Calculated properties

[PET-OMAD-S (machine-learned potential)] MgGeN2 (space group R3m): shear modulus (Hill average) = 64.41 GPa, Young's modulus (Hill average) = 167.1 GPa, elastic constant C11 = 247.7 GPa, elastic constant C12 = 99.63 GPa, elastic constant C13 = 61.45 GPa, elastic constant C33 = 293.6 GPa
[DFT (PBE)] KMoIn2F6 (space group Fm-3m): magnetic moment = 0.30 μB per atom
[DFT-LDA] NaCl: volume = 20.4 Å³ per atom; vs experiment: volume = 22.19 Å³/atom (diffraction)
[PBE0@PBE] Ga2AlP2As (space group P3m1): calculated band gap = 2.66 eV
[revPBE] L10 PdFe: calculated band gap = 0.00 eV
[DFT (PBE)] MnSe (space group Fm-3m): volume = 19.5 Å³ per atom; vs experiment: MnSe (P63mc): volume = 24.70 Å³/atom (diffraction)
[DFT (PBEsol)] Cr3MnGaAl (space group P4mm): density of states within about 0.2 eV of the Fermi level = 0.689 states/eV per atom
[DFT (PBE)] Co3NiSi8 (space group Pm-3m) (remark: doubtful): density of states within about 0.4 eV of the Fermi level = 0.292 states/eV per atom
[DFT-LDA] Ga3AlN4 (space group P3m1), +1% (0001) biaxial strain: electron effective mass = 0.22 electron masses
[AM05] SiGe (space group R3m), on the lattice of SiSn (remark: doubtful): density of states within about 0.2 eV of the Fermi level = 0.034 states/eV per atom
[rev-vdW-DF2] NbW3Se8 (space group P-6m2): formation energy = -0.62 eV per atom
[RPBE] Zr2NTe (space group Pmm2), +3% (100) biaxial strain: density of states within about 0.2 eV of the Fermi level = 0.804 states/eV per atom, energy relative to the unstrained cell = 23.90 meV/atom, mean in-plane stress, positive in tension = 5.191 GPa
[rev-vdW-DF2] WMo3O12 (space group Pm), shear strain of +2.25% between the [010] and [100] directions: hole mass (harmonic mean over directions) = 1.798 m_e, energy relative to the unstrained cell = 1.391 meV/atom, shear stress = 1.550 GPa
[MACE-MPA-0 (machine-learned potential)] NaZnHBr2 (space group Pmmm): formation energy = -0.85 eV per atom
[GFN1-xTB (tight binding)] SnSi7C8 (space group R3m), uniaxial strain ∥ [11-20]: +2%: electron effective mass = 0.68 electron masses
[vdW-DF-cx] GaSBr, sheet: hole mass (harmonic mean over directions) = 0.450 m_e